Relaxed structures from a DFT study of ZnSe (F-43m) with Br on 3.12% of the Se sites (6.9×10²⁰ cm⁻³); periodic array of neutral dopants, at the undoped r2SCAN lattice

They can include metastable forms, forms that only their symmetry keeps from distorting, and reference structures, such as a clean host or a free molecule. Many lattices were held, and may come from another functional.

A doped cell (1 Br, 31 Se and 32 Zn atoms), relaxed in r2SCAN on the undoped crystal's lattice:
64
Lattice="11.333 0 0 0 11.333 0 0 0 11.333" pbc="T T T"
Zn 5.664 5.671 0.001
Zn 2.833 8.499 0
Se 1.427 1.4 1.41
Se 7.071 1.437 1.41
Se 4.246 4.254 1.417
Se 9.897 4.262 1.41
Se 1.417 7.084 1.419
Se 7.08 7.088 1.418
Se 4.25 9.915 1.418
Se 9.933 9.908 1.411
Zn 0.132 2.968 2.705
Zn 8.366 11.203 2.707
Zn 2.852 -0.001 2.836
Zn 5.644 2.836 2.833
Zn 2.841 5.678 2.832
Zn 8.498 5.69 2.834
Zn 0.001 8.483 2.837
Zn 5.656 8.493 2.832
Se 7.07 4.263 4.232
Se 1.425 9.909 4.237
Se 4.248 1.419 4.252
Br 9.914 1.419 4.252
Se 1.427 4.264 4.272
Se 4.248 7.085 4.253
Se 9.915 7.086 4.252
Se 7.069 9.908 4.272
Zn 5.643 0.001 5.672
Zn 2.852 2.836 5.672
Zn 0.001 5.691 5.67
Zn 5.658 5.676 5.674
Zn 2.84 8.493 5.674
Zn 8.497 8.483 5.67
Zn 8.367 2.967 5.8
Zn 0.129 11.205 5.803
Se 1.425 1.437 7.098
Se 7.071 1.4 7.097
Se 4.251 4.253 7.088
Se 9.935 4.262 7.097
Se 1.418 7.088 7.088
Se 7.081 7.082 7.088
Se 4.246 9.915 7.089
Se 9.895 9.909 7.098
Zn 8.496 0 8.526
Zn -0.001 2.836 8.526
Zn 5.658 2.838 8.511
Zn 2.834 5.669 8.505
Zn 8.496 5.675 8.511
Zn 0.001 8.494 8.511
Zn 5.664 8.499 8.504
Zn 2.84 11.33 8.511
Se 4.248 1.419 9.919
Se 9.915 1.418 9.921
Se 1.416 4.254 9.923
Se 7.08 4.253 9.918
Se 4.248 7.085 9.919
Se 9.914 7.085 9.919
Se 1.416 9.916 9.917
Se 7.079 9.917 9.923
Zn 0 0 11.318
Zn 5.656 -0.001 11.329
Zn 2.84 2.838 11.327
Zn 8.497 2.837 11.317
Zn 0.001 5.678 11.329
Zn 8.496 8.495 11.328
